Task: estimate the DFT-PBE result for Hf3N4 in Fd-3m, No. 227 (remark: doubtful: it includes the strain energy of another functional's geometry).
Answer: heat of formation -1.56 eV/atom

Task: estimate the LAK result for In5P4As in Imm2, No. 44 (remark: doubtful: it includes the strain energy of another functional's geometry).
Answer: heat of formation -0.47 eV/atom

Task: estimate the DFT-r2SCAN result for NbPt2Si3 in Pmc21, No. 26.
Answer: heat of formation -0.68 eV/atom

Q: What does DFT-PBE give for SnGe3C4 in C2/m, No. 12?
A: The mean atomic volume is 13.7 Å³/atom.

Task: estimate the LDA (VWN) result for CuGaS2 in P4/mmm, No. 123.
Answer: DOS near E_F (about ±0.2 eV) 0.375 states/eV per atom and average Fermi velocity 7.133 10⁵ m/s

Q: What does DFT-r2SCAN give for Pb2ZrTiO6 in Fm-3m, No. 225 (pressurized to 2.5 GPa)?
A: The mean atomic volume is 13.1 Å³/atom.

Q: What does DFT-HSE06 give for a sheet of SnNBr?
A: The theoretical E_g^dir is 2.368 eV.

Q: What does WC give for Ti3NbCo12 in Cmmm, No. 65 (pressurized to 10 GPa)?
A: The DOS near E_F (about ±0.4 eV) is 1.130 states/eV per atom.

Q: What does DFT-PBEsol give for AlN in P63/mmc, No. 194 (uniaxial strain ∥ [11-20]: +1.5%, transverse dimensions constant) (remark: doubtful)?
A: The electron effective mass is 0.43 m_e.

In the lab, MgTiO3 (R-3) shows a volume of 10.25 Å³/atom (diffraction).
Task: estimate the rigid-ion Morse (force field) result for MgTiO3 in C2/m (remark: doubtful: it relaxed to a cell whose proportions differ from the given one's by over 8%).
Answer: mean atomic volume 11.6 Å³/atom

Q: What does DFT-r2SCAN give for AgIn in Pm (-0.8% biaxial strain in the (001) plane)?
A: The mean atomic volume is 20.8 Å³/atom.

Task: estimate the PET-OMat-S (machine-learned potential) result for Ni3CuIn2 in P-6m2, No. 187 (remark: without LO-TO splitting).
Answer: highest Γ-point phonon frequency 234 1/cm

Q: What does PBE+D3(BJ) give for SbVBr8 in P2, No. 3?
A: The theoretical E_g^dir is 0.250 eV.

Q: What does DFT-PBE give for BiAlO3 in R3m, No. 160 (in the BiFeO3 lattice)?
A: The theoretical bandgap is 2.79 eV.

Task: estimate the SevenNet-l3i5 (machine-learned potential) result for Si2CO6 in C2, No. 5 (ε_[010] = +1%, uniaxial).
Answer: total energy per atom referenced to zero strain 0.409 meV atom⁻¹ and uniaxial stress (+ tensile, − compressive) 1.223 GPa

Task: estimate the DFT (LDA) result for YScAl2N4 in Pmm2, No. 25 (ε_[100] = -4.5%, uniaxial).
Answer: mean atomic volume 10.1 Å³/atom

Q: What does DFT-PBE give for HfZrSi2O8 in I-4m2, No. 119 (ε_[100] = -1.2%, uniaxial)?
A: The theoretical E_g^dir is 5.093 eV.

Q: What does PET-OMAD-S (machine-learned potential) give for Ge4Sn2S4TeSe in Amm2, No. 38?
A: The mean atomic volume is 22.5 Å³/atom.

Q: What does DFT-PBEsol give for Fe3NiN in Pm-3m (+1.5% uniaxial strain along [110])?
A: The mean atomic volume is 10.4 Å³/atom.

Task: estimate the DFT-PBEsol result for In2B2N3P in P3m1, No. 156.
Answer: heat of formation -0.03 eV/atom

Task: estimate the DFT-PBEsol result for a sheet of GeSe (+4.8% uniaxial strain along a shortest lattice vector) (remark: doubtful: the k-points may have missed a band edge, or a crossing of bands).
Answer: theoretical E_g^dir 0.927 eV

Q: What does DFT-r2SCAN give for Ca3TiMn2O9 in P-3m1, No. 164?
A: The net magnetic moment μ is 0.00 μB per atom.

Task: estimate the BLYP result for CuZn3O4 in P3m1, No. 156.
Answer: net magnetic moment μ 0.02 μB per atom

Experimentally, unstrained ZnSiO3 (C2/c) has a volume of 11.05 Å³/atom (diffraction).
Q: What does PET-OMat-S (machine-learned potential) give for ZnSiO3 in Ibam, No. 72 (ε_[001] = +1.2%, uniaxial)?
A: The mean atomic volume is 14.4 Å³/atom.